Calculated properties

alpha-zinc orthovanadate by GW (G₀W₀@r2SCAN) → computed VBM–CBM gap 4.71 eV [expt.: band gap = 2.96 eV (powder, UV-vis absorption edge with integrating sphere)]
Sr2Pd4Sb3P [P-4m2] by DFT-HSE06 → computed VBM–CBM gap 0.00 eV
IrPt2S6 [C2/m, monoclinic] by r2SCAN+rVV10 → computed VBM–CBM gap 0.00 eV
Cs2Po2Se3 [C2/m, monoclinic] by DFT-HSE06 → computed VBM–CBM gap 0.00 eV